Simulation summary

## monoclinic HgSbP [Cm]
r²SCAN-L results
mean density of states in a window of roughly ±0.2 eV centred on E<sub>F</sub>: 0.071 states/eV per atom

## orthorhombic Zr<sub>2</sub>AlSiGe [Imm2]
PBEsol results
bulk modulus: 134 GPa

## A7 phosphorus [R-3m]
PET-OMAD-S (machine-learned potential) results
remark: without LO-TO splitting
highest-frequency Γ mode without LO–TO splitting: 307 1/cm
lab value: P (orthorhombic A17 black phosphorus, Cmce): highest zone-centre phonon = 467 cm⁻¹ (Raman)

## cubic GaSc<sub>2</sub>Au [Fm-3m]
r2SCAN results
average volume per atom: 19.2 A^3/atom